[GGA-PBEsol] L12 SnPd3 (space group Pm-3m, no. 221), uniaxial [111] strain of +0.5%: atomic volume = 15.7 Å^3/atom; vs observed: unstrained SnPd3 (Pm-3m): volume 15.71 Å³/atom (diffraction)
[GGA-PBEsol] PbO, sheet, +0.5% uniaxial strain along a shortest lattice vector: electron affinity = 2.05 eV
[GGA-PBE] CoPt2PdSi4 (space group Pm), -1% biaxial strain in the (100) plane: unit-cell edge length a = 5.500 Å, cell parameter along the b axis = 3.472 Å, unit-cell edge length c = 5.935 Å, density = 9.784 g cm⁻³, mean nearest-neighbour distance = 2.363 Å, min. Pt–1NN distance = 2.408 Å
[GGA-PBE] GaTlSe2 (space group I222, no. 23), [010] axis strained by +3%, remaining dimensions unchanged: electron effective mass = 0.25 mₑ
[vdW-DF-cx+U] SnMnLa2O6 (space group C2/m, no. 12): net spin moment = 0.50 Bohr magnetons per atom
[optB88-vdW] ReMoS4 (space group P-6m2, no. 187), at a pressure of 6 GPa: atomic volume = 16.7 Å^3/atom
[HSE06] TaScBa2O6 (space group P4/mmm, no. 123), same cell size and shape as Ba2AlTaO6: calculated E_gap = 2.33 eV; vs observed: unstrained TaScBa2O6 (Fm-3m): band gap 4.66 eV (powder, diffuse reflectance)
[MACE-MPA-0 (machine-learned potential)] GaIn2P2As (space group I-4m2, no. 119): elastic stiffness c44 = 38.59 GPa, ν (Hill average) = 0.307, Vickers hardness predicted by an empirical model = 4.266 GPa, aggregate compressional wave velocity VP = 4.639 km/s, transverse elastic wave velocity in the polycrystal = 2.446 km/s, Debye temperature derived from elastic moduli = 276.4 K
[r²SCAN+rVV10] graphite (C) (space group P63/mmc, no. 194), under biaxial strain of +1% in the (0001) plane (remark: without LO-TO splitting): maximum zone-center phonon frequency (no LO-TO splitting) = 1546 cm-1; vs observed: unstrained C (graphite, P63/mmc): highest zone-centre phonon 1588 cm⁻¹ (E2u intralayer mode, IR active, infrared reflectance)
[GGA-PBEsol] LiBSe2 (space group R3m): lowest ω_opt(Γ) (< 0 if imaginary) = 69.84 cm-1
[PET-MAD-S 1.6 (machine-learned potential)] Sr2KAsI2 (space group P-6m2, no. 187): atomic volume = 38.1 Å^3/atom
[r²SCAN+D3(BJ)-ATM] Sr2HfGeO6 (space group Fm-3m) (remark: without LO-TO splitting): maximum zone-center phonon frequency (no LO-TO splitting) = 858 cm-1
[HSE06] CdLa4CaSe8 (space group I-4, no. 82): calculated E_gap = 2.16 eV
[revPBE] rock-salt PbSe (space group Fm-3m, no. 225), starting from the halite prototype (remark: doubtful: it includes the strain energy of another functional's geometry): formation enthalpy = -0.53 eV per atom; vs observed: formation enthalpy -98.5 kJ/mol (298.15 K)
[LDA] In4NPAs2 (space group Cm, no. 8), under biaxial strain of +1.6% in the (001) plane: atomic volume = 23.9 Å^3/atom
[PET-MAD-S 1.6 (machine-learned potential)] Ga2AsSb (space group P3m1, no. 156) (remark: without LO-TO splitting): maximum zone-center phonon frequency (no LO-TO splitting) = 252 cm-1